Simulation summary

Task: estimate the DFT-PBEsol result for Ge (Cmcm, #63) (remark: without LO-TO splitting).
Answer: highest zone-center phonon frequency 304 cm⁻¹
Measurements on Ge (diamond, Fd-3m) find a highest zone-centre phonon of 300.7 cm⁻¹ (single crystal, 298 K, Raman scattering).

Task: estimate the DFT (r2SCAN) result for Sn₃Ba₂O₈ (C2/m, #12) (biaxially strained by -0.75% in the (001) plane).
Answer: lowest optical phonon at the zone centre (negative if imaginary) 92.80 cm⁻¹

Q: What does DFT (LDA) give for Au₃W (P6₃/mmc, #194)?
A: The formation energy is 0.51 eV per atom.

Task: estimate the PET-OMat-S (machine-learned potential) result for Fe2CoPd (Cmmm).
Answer: bulk modulus 154 GPa

Q: What does OFR2 give for Au₂Nb₃ (I4/mmm, #139) (under uniaxial strain of -1.5% in the [100] direction)?
A: The density of states within about 0.2 eV of the Fermi level is 0.679 states/eV per atom, the energy relative to the unstrained cell is 1.877 meV/atom and the uniaxial stress, positive in tension is -2.025 GPa.

Task: estimate the r2SCAN+rVV10 result for Cd3Zn3Te5Se (Cm).
Answer: mean electron effective mass 0.39 electron masses

Task: estimate the DFT-PBEsol result for PbSnSr₂Si (Pm, #6) (biaxially strained by +1.2% in the (010) plane).
Answer: density of states within about 0.2 eV of the Fermi level 0.462 states/eV per atom, energy relative to the unstrained cell 2.358 meV/atom and mean in-plane stress, positive in tension 0.917 GPa

Task: estimate the DFT-PBEsol result for L12 Rh₃Ta.
Answer: volume 14.3 Å³ per atom
When it is measured, the volume is 14.38 Å³/atom (diffraction).

Task: estimate the DFT (r2SCAN) result for SnPb₅Te₆ (P3̄m1, #164).
Answer: calculated smallest direct gap 0.887 eV

Q: What does SevenNet-l3i5 (machine-learned potential) give for CaCsCO₃F (P6̄m2, #187)?
A: The formation energy is -2.40 eV per atom.

Q: What does PET-OMat-S (machine-learned potential) give for ε-Co₃N (remark: without LO-TO splitting)?
A: The highest zone-center phonon frequency is 550 cm⁻¹.

Task: estimate the DFT (r2SCAN) result for NbYO₄ (I4₁/amd, #141).
Answer: density 4.669 g/cm³, mean distance to the nearest neighbour 1.916 Å, lattice constant a 7.244 Å, lattice constant c 6.664 Å and mean distance from Nb to its 4 nearest neighbours 1.843 Å
In experiments on NbYO4 (C2/c), the density is 5.52 g/cm³.

Task: estimate the hybrid DFT (HSE06) result for CaSr₂Ba₂O₅ (Cm, #8) (remark: doubtful: the cell and its end members may not have kept one structure).
Answer: energy of mixing from Sr4CaO5 and Ba4CaO5 in the I4/m structure 22.10 meV/atom

Q: What does vdW-DF-cx give for Ni₂Pt₇ (P3̄1m, #162) (5 GPa) (remark: doubtful)?
A: The spin polarisation near the Fermi level is -38.92 %.

Q: What does PET-OMat-S (machine-learned potential) give for Ag₃Sb (Pmmn, #59) (biaxially strained by +2.25% in the (010) plane)?
A: The energy relative to the unstrained cell is 5.057 meV/atom and the mean in-plane stress, positive in tension is 1.863 GPa.

Q: What does DFT (r2SCAN) give for SnPd₂Ti (I4/mmm, #139)?
A: The density of states within about 0.2 eV of the Fermi level is 0.496 states/eV per atom, the mean Fermi velocity is 3.203 10⁵ m/s, the shear modulus (Hill average) is 27.75 GPa, the Young's modulus (Hill average) is 78.73 GPa, the elastic constant C11 is 220.3 GPa and the elastic constant C12 is 102.9 GPa.